C14 Os₂Y (space group P6₃/mmc, hexagonal), (0001)-plane biaxial strain: +2.4% by PBEsol → mean atomic volume 18 Å3/atom
Mo₂NbHfS₈ (space group P6̄m2, hexagonal) by HSE06+D3(BJ) → mean atomic volume 18 Å3/atom
HfCl4 (space group P2/c), -1% biaxial strain in the (001) plane by PET-MAD-S 1.6+D3(BJ) (machine-learned potential) → mean atomic volume 27 Å3/atom; vs lab value: unstrained HfCl4 (P2/c): volume 27.35 Å³/atom (diffraction)
YFeO3 (space group R-3c) by r2SCAN → mean atomic volume 11 Å3/atom; vs lab value: YFeO3 (Pnma): volume 11.19 Å³/atom (diffraction)
Mn2Mo2Cr3Ru (space group Pmmm), at 6 GPa by MACE-MPA-0 (machine-learned potential) → mean atomic volume 13 Å3/atom
GaInRb₂As₂O (space group Cm, monoclinic), at p = 4 GPa by PBEsol → mean atomic volume 23 Å3/atom
SnZr₂S₆ (space group P3̄m1, trigonal), (0001)-plane biaxial strain: -1.2% by HSE06+D3 → mean atomic volume 23 Å3/atom
Co₆NbTi₅ (space group Immm, orthorhombic) by r2SCAN → mean atomic volume 13 Å3/atom
MoVP₂ (space group P3m1, trigonal) by r2SCAN → mean atomic volume 14 Å3/atom
Co₂MoW (space group P4/mmm, tetragonal) by r2SCAN → mean atomic volume 13 Å3/atom
Ge₂W (space group I4/mmm, tetragonal) by HSE03 → mean atomic volume 15 Å3/atom
paramontroseite vanadium(IV) oxide (space group Pnma, orthorhombic), (010)-plane biaxial strain: -1.6% by PBEsol → mean atomic volume 10 Å3/atom; vs lab value: unstrained VO2 (Pnma): volume 11.21 Å³/atom (diffraction)
Hf2S (space group P63/mmc) by SOGGA → mean atomic volume 19 Å3/atom
TiZr₂HfO₈ (space group C222, orthorhombic), (010)-plane biaxial strain: +3% by PBEsol → mean atomic volume 14 Å3/atom
SnPbS₂ (space group Amm2, orthorhombic), (001)-plane biaxial strain: +1% by rVV10 → mean atomic volume 26 Å3/atom
AgCo₂Ge₄ (space group R3̄m, rhombohedral) by PET-OMat-S (machine-learned potential) → mean atomic volume 16 Å3/atom